[DFT-r2SCAN] B5PAsSb3 [R3m], +1.5% biaxial strain in the (10-10) plane, other dimensions held: calculated Eg^dir = 1.014 eV
[r2SCAN+rVV10] chalcopyrite NaPN2: calculated Eg^dir = 5.453 eV
[GW (G0W0 from r2SCAN)] yttrium digermanate [C2/m], +2% (001) biaxial strain, out-of-plane dimension fixed: calculated Eg^dir = 6.238 eV
[GW (G0W0 from r2SCAN)] MgTe [P42/mnm], at 1 GPa: calculated Eg^dir = 4.154 eV; vs measured: MgTe (F-43m) at ambient pressure: band gap = 3.6 eV